Calculated properties

LAK gives Ru2NiAl3 in P4/mmm (-0.8% uniaxial strain along [001]) a computed band gap of 0.0 eV.

HSE gives ordered In₀.₅Al₀.₅Se in I-42d, tetragonal (at 2 GPa) a computed band gap of 1.6 eV.

LDA predicts that Ti₂NbSiC₄ in P3m1, trigonal has a computed band gap of 0.0 eV.

HSE12 gives FeCo3Pd in P1 (Cm order) a computed band gap of 0.0 eV.

GGA-PBEsol gives MgZn3O4 in Pm (-1.5% uniaxial strain along [001]) a computed band gap of 1.2 eV. Experimentally, MgZn3O4 (alloy, P63mc) has a band gap of 3.83 eV (film, optical absorption).

r²SCAN0 gives SnMg₆O₈ in Fm-3m, cubic (-0.75% biaxial strain in the (001) plane) a computed band gap of 6.8 eV.

revTPSS predicts that SnSb₃ in I4/mmm, tetragonal has a computed band gap of 0.0 eV.

HSE12s gives TeSe₂ in P2₁, monoclinic a computed band gap of 1.4 eV.

r²SCAN+SOC predicts that CaLaGaGe in Amm2 (on the lattice of CaLaGaSi) has a computed band gap of 0.0 eV.

HSE gives CsSbSeTe in R3m, rhombohedral a computed band gap of 1.2 eV.

vdW-DF3-opt2 gives Cd3Al2O6 in R3m a computed band gap of 0.0 eV.

vdW-DF2 predicts that Mo₂NbS₄Se₂ in P3m1, trigonal has a computed band gap of 0.0 eV.

r²SCAN predicts that AuFeSb₄ in P2/m, monoclinic (+1.5% biaxial strain in the (001) plane) has a computed band gap of 0.0 eV.

GGA-PBEsol predicts that BaInAlF6 in P312 has a computed band gap of 4.0 eV.

r²SCAN predicts that ordered K₀.₅Li₀.₅Sn₂I₅ in I422, tetragonal has a computed band gap of 1.7 eV.

HSE predicts that Sc₄Po₃Te in Pm-3m, cubic has a computed band gap of 0.0 eV.